We ran r²SCAN+rVV10 on Mg2FeO3(OH)2 in P63/mmc and found that its magnetisation with spins free to turn is 0.00 T and its net moment per magnetic atom with spins free to turn is 0.00 μB.
When Ge2MoS7 in C2 is calculated with r²SCAN+rVV10, the density is 3.40 g/cm³, the energy above competing phases is 80 meV/atom and the cohesive energy is 4.02 eV/atom.
When TiP3N6 in Pnnm is calculated with r²SCAN+rVV10, the energy of formation is -0.7 eV/atom.
When InMo(BO3)2 in C2/c is calculated with r2SCAN meta-GGA, the energy of formation is -2.2 eV/atom.
When Y2Cu2MgS5 in C2/c is calculated with r²SCAN+rVV10, the density is 4.39 g/cm³, the energy above competing phases is 35 meV/atom and the cohesive energy is 5.02 eV/atom.
When AgAlO2 in C2/m is calculated with r2SCAN meta-GGA, the net moment is 0.0 μB/atom.
When LiFe6Ge4 in R-3m is calculated with r2SCAN meta-GGA, the volume is 13 Å³/atom. Measurements on LiFe6Ge4 (R-3m) find a volume of 13.13 Å³/atom (diffraction).
When K3NaRu2O8 in C2/c is calculated with r2SCAN meta-GGA, the largest atomic moment is 0.79 μB, the magnetisation is 0.00 T and the lead of parallel spins over the best other order is -5 meV per magnetic atom.
We ran r2SCAN meta-GGA on MgAl2SiO6 in R-3 and found that its shear modulus is 153 GPa and its Young's modulus is 380 GPa.
When Y2In3N5 in Cmc21 is calculated with r2SCAN meta-GGA, the energy of formation is -0.8 eV/atom.
When CoSe in F-43m is calculated with r²SCAN+rVV10, the volume is 21 Å³/atom. In experiments on CoSe (P63/mmc), the volume is 15.12 Å³/atom (diffraction).
We ran r2SCAN meta-GGA on DyYbHf in P-3 (remark: 4f moments left out; the magnetic order is undecided) and found that its net moment is 0.0 μB/atom.
We ran r²SCAN+rVV10 on Pd3Hg5Te in I-4m2 and found that its net moment is 0.0 μB/atom.
When Ca10Al6Si13N30 in P1 is calculated with r2SCAN meta-GGA, the bulk modulus is 168 GPa.
We ran r²SCAN+rVV10 on LiAlO2 in I-42d and found that its theoretical band gap is 5.9 eV.
We ran r2SCAN meta-GGA on Cu2O3 in C2/m and found that its net moment is 0.0 μB/atom.
When cubic Ti2C is calculated with r2SCAN meta-GGA, the shear modulus is 81 GPa and the Young's modulus is 206 GPa.
When La3Mg4Sb5O21 in P1 is calculated with r²SCAN+U, the shear modulus is 90 GPa and the Young's modulus is 226 GPa.
We ran r2SCAN meta-GGA on BiRuO3(OH)2 in Cc and found that its energy of formation is -1.1 eV/atom.
We ran HSE06, with r²SCAN's spin-orbit correction on β-PbO in Pbcm and found that its theoretical band gap in the cell is 2.84 eV. As measured, it has a band gap of 2.8 eV (massicot (β), approximate value).
We ran r²SCAN+rVV10 on MgBeTe2 in R3m and found that its net moment is 0.0 μB/atom.
We ran r²SCAN+DMFT at 300 K with a fixed double counting on Zr9CoPd8CuPb9 in I-4m2 (double counting: fixed, bands: r2scan, kelvin: 300) and found that its magnetic ions' share of the states at the poorer edge of the gap by DMFT, taken as 0 if there is no gap or a wide band sets it is 0.00 %.
We ran r2SCAN meta-GGA on CaSn2 in R-3m and found that its volume is 32 Å³/atom.
We ran r2SCAN meta-GGA on Er2MoO5 in C2/m and found that its energy of formation is -3.3 eV/atom.
We ran r²SCAN linear response on Ac2Cu2O5 in Pbam and found that its magnon bandwidth by linear response is 377 meV, its Curie-Weiss temperature by linear response is -251 K, its magnon speed by linear response is 176.3 km/s and its mean-field Néel temperature by linear response is 429 K.
When Lu2In3P5 in P3m1 is calculated with r²SCAN+rVV10, the net moment is 0.0 μB/atom.
When Ba2NiRuTe6 in P-1 is calculated with r2SCAN meta-GGA, the energy of formation is -1.0 eV/atom.
When NiGa3O3 in C2/m is calculated with r2SCAN meta-GGA, the energy of formation is -1.5 eV/atom.
We ran r²SCAN+U+rVV10 on FePdSbO5 in P-1 and found that its density is 6.69 g/cm³ and its energy above competing phases is 60 meV/atom.
We ran r²SCAN+U on CuNiFeSnO5 in Pmn21 and found that its density is 5.94 g/cm³ and its energy above competing phases is 53 meV/atom.
When PtAlNbO6 in P312 is calculated with r2SCAN meta-GGA, the volume is 10 Å³/atom.
We ran r²SCAN+rVV10 on PNO5 in P21 (remark: the magnetic order is undecided) and found that its largest atomic moment is 0.57 μB, its magnetisation is 0.07 T and its lead of parallel spins over the best other order is 0.0 meV per magnetic atom.